| Formula | Symmetry | Case | Theory | Remark | Cell volume per atom [Å^3/atom] | expt. |
|---|---|---|---|---|---|---|
| Al4 N1 P3 | R3m | - | r²SCAN-L | - | 17.7 | - |
| CaBr₂ (calcium dibromide) | Fm-3m | - | TM | - | 29.6 | CaBr2 (Pnnm): volume 32.74 Å³/atom (diffraction) |
| As1 Ga2 In5 Sb6 | R3m | - | HSE03 | - | 32.5 | - |
| Co4 Hf1 Ir1 | F-43m | - | HSE06 | - | 13.2 | - |
| Al2 P1 Sb1 | Pmn2₁ | - | PBEsol | - | 24.4 | - |
| In2 N5 Sc2 Y1 | R3m | - | PBEsol0 | - | 12.1 | - |
| Mn6 Mo2 W1 | Fmmm | - | r²SCAN | doubtful | 14.4 | - |
| InGa3AsSb3 | Cm | at 6 GPa | PBEsol | - | 21.0 | - |
| Cu1 In1 Y1 | I4mm | - | HSE06 | - | 21.2 | - |
| TiIr | Cmmm | - | PET-OMat-S (machine-learned potential) | - | 15.1 | TiIr (P4/mmm): volume 14.74 Å³/atom (diffraction) |
| Ge1 K4 P4 Si1 | I222 | - | SCAN+rVV10 | - | 27.2 | - |
| Al3 In2 P5 | I-4m2 | - | PET-OMAD-S (machine-learned potential) | - | 22.3 | - |